Compound; Symmetry; System; experimental value; Functional; Remark; Result
ZnSnO2; P4mm; -; -; rVV10; -; formation energy -1.26 eV per atom
Cu3Au-type PtNi3; -; -; -; EAM (force field); -; atomic volume 11.4 Å3/atom
cubic perovskite SrNbO3; Pm-3m; -; -; GGA-PBE; without LO-TO splitting; highest Γ-point phonon frequency 579 cm^-1
ilmenite-type NaNbO3; R-3; +2% uniaxial strain along [11-20]; unstrained NaNbO3 (Pbcm): smallest direct gap = 4.45 eV (295 K, spectroscopic ellipsometry); vdW-DF-C09; -; calculated minimum direct energy gap 3.869 eV
AlIn3P3As; Aem2; uniaxial [010] strain of -1%; -; GGA-PBEsol; -; "a 8.242 angstrom; cell parameter along the b axis 8.138 angstrom; lattice parameter c 11.67 angstrom; density ρ 4.575 g/cm^3; mean nearest-neighbour distance 2.446 angstrom; distance from indium to the closest atom in its first coordination shell 2.533 angstrom"
BiPb; P4/mmm; -; -; WC; -; "electronic density of states near the Fermi level (within about 0.2 eV) 0.534 states/eV per atom; average Fermi velocity 10.98 10⁵ m/s"
In4GaAs3Sb2; Cm; -0.8% biaxial strain in the (010) plane; -; GGA-PBEsol; -; "strain energy Es 1.222 meV per atom; average in-plane stress (tensile positive) -0.810 GPa"
Nb2Ru3N5; R-3m; -; -; PET-OMat-S (machine-learned potential); -; atomic volume 10.2 Å3/atom
ZrPb2GeO6; Amm2; constrained to the Pb2ZrSnO6 lattice; -; GGA-PBEsol; -; calculated E_gap 1.60 eV
ordered GeS0.5Se0.5; -; 2D slab, -2% in-plane biaxial strain; -; GGA-PBEsol; doubtful; largest Ge–ligand distance in the first coordination shell 2.874 angstrom
B3NAsSb; P3m1; -; -; GGA-PBEsol; doubtful: the result may have an error that comes from the set-up or the analysis; mean first-shell distance ⟨R⟩ for the B site 2.002 angstrom
WNbSSe3; P3m1; -; -; DFT-LDA; doubtful: it includes the strain energy of another functional's geometry; formation energy -0.82 eV per atom
Sc2BiFeO6; R3; +4.5% biaxial strain in the (11-20) plane, other dimensions held; -; GGA-PBEsol; -; net spin moment 0.50 μ_B/atom
Zn2BeCdSe2Te2; Cmm2; -; -; GGA-PBE; -; calculated minimum direct energy gap 1.116 eV
Mo2WS6; Cm; +3% biaxial (001) strain at constant perpendicular cell length; -; PBE+D3(BJ); -; "mean nearest-neighbour distance 2.422 angstrom; distance from tungsten to the closest atom in its first coordination shell 2.420 angstrom; largest W–ligand distance in the first coordination shell 2.422 angstrom"
Ag3InO2; Pmma; -; -; TPSS; -; calculated E_gap 0.00 eV
AlSc2GaB2N6; Cm; uniaxial [100] strain of +1%; -; GGA-PBE; -; calculated minimum direct energy gap 2.259 eV
Ga2InB3N6; P3m1; under 4.5 GPa; -; GGA-PBE; -; volume strain εV -2.125 %
Nb3AsP2; Cc; -; -; PET-OMat-S (machine-learned potential); without LO-TO splitting; highest Γ-point phonon frequency 374 cm^-1
AlGaIn2O6; P-6m2; -; -; DFT-LDA; -; calculated E_gap 1.50 eV
wurtzite cadmium sulfide; -; -; volume = 25.12 Å³/atom (diffraction); MACE-MPA-0+D3(BJ) (machine-learned potential); -; atomic volume 25.3 Å3/atom
Fe2PtNi; Pmmm; +1% biaxial strain in the (001) plane; -; EAM (force field); -; "strain energy Es 1.815 meV per atom; average in-plane stress (tensile positive) 2.468 GPa"
ZrTiBa2O6; P4/mmm; -; -; r2SCAN meta-GGA; -; atomic volume 13.8 Å3/atom
BaPbTi2O6; Amm2; +0.75% biaxial strain in the (001) plane; -; GGA-PBEsol; -; "largest Ti–ligand distance in the first coordination shell 2.164 angstrom; perpendicular strain ε⊥ along the (001) normal -0.450 %"
GeBi2Te4; -; 2D slab, +0.8% in-plane uniaxial strain perpendicular to the shortest lattice vector; -; PW91; -; hole effective mass (harmonic mean over directions) 0.634 m0
TiGeSi4N8; I-4; -; -; GGA-PBE; -; atomic volume 10.6 Å3/atom
yttrium orthoaluminate (YAlO3); R-3c; -; -; GGA-PBEsol; -; relative energy vs. the Pm-3m polymorph -102.5 meV per atom
Pb2InCsF6; R3; -; -; GGA-PBE; doubtful; lowest optical-branch frequency at the BZ center (negative for an imaginary mode) 41.28 cm^-1
Mn3NiN; P-4m2; +2.4% biaxial strain in the (001) plane; -; GGA-PBEsol; -; net spin moment 0.00 μ_B/atom
4H-silicon carbide; P63mc; initialized in form 1 of P63mc; "Young's modulus = 440 GPa (4-layer polytype, ceramic, mixed 4H/6H, powder with 0.22 wt% O, 3.19 g/cm3), Poisson's ratio = 0.21 (4H, 298 K), Knoop hardness = 23.9 GPa (4-layer polytype, ceramic, 300 g load, mixed 4H/6H, powder with 0.98 wt% O, 3.12 g/cm3); SiC (phase not stated): shear modulus = 169 GPa (296 K, listed among synthetic fibers)"; vdW-DF-cx; -; "VRH shear modulus G 188.0 GPa; aggregate Young's modulus Y (VRH) 438.3 GPa; relative energy vs. the P-6m2 polymorph -602.3 meV per atom; Poisson's ratio (Voigt–Reuss–Hill average) 0.166; empirically estimated Vickers hardness 28.39 GPa"
AuLi2AsTe4; P-42m; -; -; r2SCAN meta-GGA; -; electronic density of states near the Fermi level (within about 0.2 eV) 0.284 states/eV per atom
hafnium silicate (HfSiO4); Cmmm; under 4.5 GPa; HfSiO4 (amorphous) at ambient pressure: static permittivity = 15; GGA-PBEsol; -; εs 20.5